{"compound": "In3Ga4As7", "space_group": "R3m", "method": "DFT-PBEsol", "average volume per atom [Å³/atom]": 25}
{"compound": "γ-indium monoselenide", "system": "+1% biaxial strain in the (0001) plane", "method": "DFT (LDA)", "average volume per atom [Å³/atom]": 29}
{"compound": "B2 ZrRu", "system": "-2.4% biaxial strain in the (001) plane", "method": "DFT (LDA)", "average volume per atom [Å³/atom]": 16, "observed": "unstrained ZrRu (Pm-3m): volume 17.16 Å³/atom (diffraction)"}
{"compound": "InGa3N3As", "space_group": "Cm", "method": "DFT (LDA)", "average volume per atom [Å³/atom]": 15}